Computed values

* Sr2NI in R-3m: HSE06@PBE calculated minimum direct band gap 3.043 eV
* GaBaSiH in P3m1, trigonal: GGA-PBEsol calculated minimum direct band gap 0.918 eV
* cubic boron phosphide, uniaxially strained by +2.4% along [111]: GGA-PBE calculated minimum direct band gap 2.981 eV; vs observed: BP (F-43m): smallest direct gap 4.25 eV (film, photo- and electroreflectance)
* rock-salt SrO in Fm-3m, at 12 GPa: PW91 calculated minimum direct band gap 3.227 eV; vs observed: SrO (Fm-3m): smallest direct gap 5.79 eV (at X, at an unstated temperature, by optical measurements, on a single crystal)
* boron nitride in P6_3/mmc, hexagonal: GW (G₀W₀@PBE) calculated minimum direct band gap 5.924 eV; vs observed: BN (hexagonal (h-BN), P63/mmc): smallest direct gap 6.45 eV (film, doped, 300 K, photocurrent excitation spectroscopy)
* potassium tantalum oxide in Pm-3m, cubic, (001)-plane biaxial strain: -2.4%: HSE06@PBE calculated minimum direct band gap 4.562 eV; vs observed: unstrained KTaO3 (Pm-3m): smallest direct gap 4.15 eV (295 K, spectroscopic ellipsometry)
* hexagonal LiO in P63/mmc, at 4.5 GPa: HSEsol calculated minimum direct band gap 4.458 eV; vs observed: LiO (P63/mmc) at ambient pressure: optical gap 3.0 eV (powder, 295 K, UV/Vis diffuse reflectance)
* cubic perovskite HgCsF3: HSE06@PBE calculated minimum direct band gap 4.970 eV
* calcium cyanamide in R-3m, rhombohedral, 5 GPa: revPBE calculated minimum direct band gap 4.362 eV
* InGa2N3 in I-4m2: GGA-PBEsol calculated minimum direct band gap 0.685 eV
* CaCP2 in R-3m, rhombohedral: HSE06@PBE calculated minimum direct band gap 1.565 eV
* PtS in P42/mmc, at 4 GPa: GGA-PBE calculated minimum direct band gap 0.537 eV; vs observed: PtS (P42/mmc) at ambient pressure: optical gap 1.4 eV (at an unstated temperature, by diffuse reflectance)
* tetragonal barium peroxide, (001)-plane biaxial strain: -2.4%: r2SCAN meta-GGA calculated minimum direct band gap 2.888 eV
* calcium bromide in Pnnm, orthorhombic, at the lattice parameters of CaCl2: GGA-PBEsol calculated minimum direct band gap 4.178 eV
* cesium auride in Pm-3m, cubic, 4.5 GPa: PBE0 calculated minimum direct band gap 1.590 eV
* fluorite-type strontium chloride, 0.5 GPa: WC calculated minimum direct band gap 5.394 eV; vs observed: SrCl2 (Fm-3m) at ambient pressure: band gap 7.5 eV (Cl K and L2)
* aluminum nitride: HSE06 hybrid DFT calculated minimum direct band gap 5.486 eV; vs observed: band gap 6.28 eV
* antifluorite sodium telluride: GW (G₀W₀@PBE) calculated minimum direct band gap 3.563 eV
* ordered Mg0.5Zn0.5O in P3m1, trigonal, uniaxially strained by +1.5% along [0001]: PBEsol+D3 calculated minimum direct band gap 1.832 eV; vs observed: Mg0.5Zn0.5O (alloy, P63mc): band gap 4.5 eV (film)
* ordered Ga0.5Al0.5N in P4/mmm, tetragonal, (001)-plane biaxial strain: -2.4%: GGA-PBEsol calculated minimum direct band gap 2.558 eV
* Na2HgSe2 in I4/mmm: HSE06@PBE calculated minimum direct band gap 2.257 eV
* InScYN3 in P3m1, trigonal: rSCAN calculated minimum direct band gap 2.442 eV
* wurtzite ZnS in P63mc: PBE0@PBE calculated minimum direct band gap 4.222 eV; vs observed: band gap 3.91 eV (2H, 2 K, gap at Gamma)
* rock-salt NaBr in Fm-3m, +3% biaxial strain in the (111) plane, other dimensions held: HSE06@PBE calculated minimum direct band gap 5.046 eV; vs observed: unstrained NaBr (NaCl structure, Fm-3m): band gap 7.5 eV (approximate value)
* LiInO2 in I41/amd, -1% biaxial strain in the (001) plane: HSE06@PBE calculated minimum direct band gap 4.073 eV
* AlGa2As3 in I-4m2, tetragonal, uniaxially strained by +0.75% along [100]: GGA-PBE calculated minimum direct band gap 0.856 eV